formula & symmetry & case & method & remark & result & experimental value \\
\hline
WHfO5 & Pmma & - & CHGNet 0.3.0 (machine-learned potential) & - & mean atomic volume 13 A^3/atom & - \\
VNbTi2N4 & Pmmm & biaxial ε_∥ = -1%, (001) plane & PBEsol & - & electronic density of states near the Fermi level (within about 0.2 eV) 0.544 states/eV per atom; E(ε) − E(0) 3.674 meV atom⁻¹; average in-plane stress (tensile positive) -6.194 GPa & - \\
AlGa3In2P6 & Cm & - & PBE & - & ΔE_f -0.4 eV per atom & - \\
cubic GeTe & Fm-3m & - & PBEsol & - & mean atomic volume 26 A^3/atom & volume = 27.16 Å³/atom (diffraction) \\
BaZnPF & P4/nmm & - & PBE & - & mean atomic volume 21 A^3/atom & volume = 20.42 Å³/atom (293 K, diffraction) \\
Ni3Ru5Ge4 & Pmm2 & cell parameters taken from Co5Ni3Ge4 & r2SCAN & - & electronic density of states near the Fermi level (within about 0.4 eV) 0.746 states/eV per atom & - \\
SnZnS2 & P4mm & - & rev-vdW-DF2 & doubtful & electronic density of states near the Fermi level (within about 0.2 eV) 0.179 states/eV per atom & - \\
SnSi11 & P3m1 & - & GFN1-xTB (tight binding) & - & mean atomic volume 23 A^3/atom & - \\
Ni2PtCo & Pmmm & - & MACE-MPA-0 (machine-learned potential) & - & compression modulus 208 GPa & - \\
Nb2TaHfN4 & C2/m & uniaxial strain ∥ [100]: +2% & PBE & - & mean atomic volume 11 A^3/atom & - \\
TlO4Cl & F-43m & biaxial ε_∥ = +1.5%, (110) plane & PBE & - & density 4.211 g/cm3; mean nearest-neighbour (NN) spacing 1.763 angstrom; minimum distance from O to its nearest neighbors 1.467 angstrom; longest O bond length in the first coordination shell 1.469 angstrom; out-of-plane strain ε_⊥ for the (110) orientation -1.384 % & unstrained TlO4Cl (Pnma): density = 4.89 g/cm³ (288 to 298 K) \\
Ge2Si5C5 & P3m1 & pressurized to 0.5 GPa & r2SCAN+rVV10 & - & electronic density of states near the Fermi level (within about 0.4 eV) 0.198 states/eV per atom & - \\
CrGaRbO4 & Imm2 & - & PBE+U & - & mean atomic volume 18 A^3/atom & - \\
Rb2TeCl3I3 & R3m & - & LDA & - & directionally averaged hole effective mass (harmonic mean) 0.951 m₀ & - \\
Ag2O & Fm-3m & - & r2SCAN & - & mean atomic volume 16 A^3/atom & Ag2O (Pn-3m): volume = 17.98 Å³/atom (diffraction) \\
TiZrN2 & R-3m & - & PBE & doubtful: it includes the strain energy of another functional's geometry & total-energy difference E − E_P-6m2 -87.07 meV atom⁻¹ & - \\
Al5P3As2 & I-4m2 & - & PET-MAD-S 1.6 (machine-learned potential) & - & mean atomic volume 21 A^3/atom & - \\
ZnCoPb2S4 & P4/mmm & pressurized to 2 GPa & BLYP & - & net magnetization 0.2 μB per atom & - \\
HgCdSe2 & P3m1 & biaxial ε_∥ = -0.5%, (0001) plane & r2SCAN & - & E(ε) − E(0) 0.458 meV atom⁻¹; average in-plane stress (tensile positive) -0.413 GPa & - \\
W2TeMoO12 & Pmmm & pressurized to 1.5 GPa & PBEsol & - & mean atomic volume 14 A^3/atom & - \\
MoHfO5 & I4mm & - & LDA & doubtful: it includes the strain energy of another functional's geometry & ΔE_f -2.7 eV per atom & - \\
ZnMgO2 & P3m1 & - & rigid-ion Morse (force field) & - & VRH shear modulus G 34.33 GPa; isotropic Young's modulus in the Voigt–Reuss–Hill (VRH) scheme 94.85 GPa; total-energy difference E − E_Cm 0.61 meV atom⁻¹ & - \\
NiCoTiSi6 & P3m1 & pressurized to 5 GPa & revPBE & - & electronic density of states near the Fermi level (within about 0.2 eV) 0.252 states/eV per atom & - \\
ZnMn2Te3 & P-3m1 & uniaxial strain ∥ [0001]: -1% & PBEsol & - & computed band gap E_g 0.0 eV & - \\
FeI3O9 & P63 & uniaxial strain ∥ [0001]: +0.8% & PBE & not the ground state & a 9.318 angstrom; unit-cell parameter c 5.453 angstrom; density 4.702 g/cm3; mean nearest-neighbour (NN) spacing 1.852 angstrom; minimum distance from O to its nearest neighbors 1.802 angstrom; longest O bond length in the first coordination shell 2.041 angstrom & unstrained FeI3O9 (phase not stated): density = 4.8 g/cm³ (293 K) \\
ZnMnTe2 & R-3m & - & MACE-MPA-0 (machine-learned potential) & - & compression modulus 50 GPa & - \\
NbTaO5 & Pm & - & HSE06@PBE & - & computed band gap E_g 3.6 eV & - \\
SnPb6AlZr10 & P-31m & uniaxial strain ∥ [11-20]: +2.25% & r2SCAN & - & mean atomic volume 23 A^3/atom & - \\
Sn2SSe3 & P-3m1 & biaxial ε_∥ = +0.5%, (0001) plane & PBE+D3 & - & mean atomic volume 26 A^3/atom & - \\
ZrS2 & I41/amd & - & GFN1-xTB (tight binding) & - & mean atomic volume 24 A^3/atom & - \\
SnSi3Ge4 & Amm2 & biaxial ε_∥ = -1%, (001) plane & GFN1-xTB (tight binding) & - & minimum optical phonon frequency ω_min at the Γ point (imaginary modes negative) 32.85 cm^-1 & - \\
HfZr2SiO8 & Amm2 & - & PBEsol & - & mean atomic volume 11 A^3/atom & - \\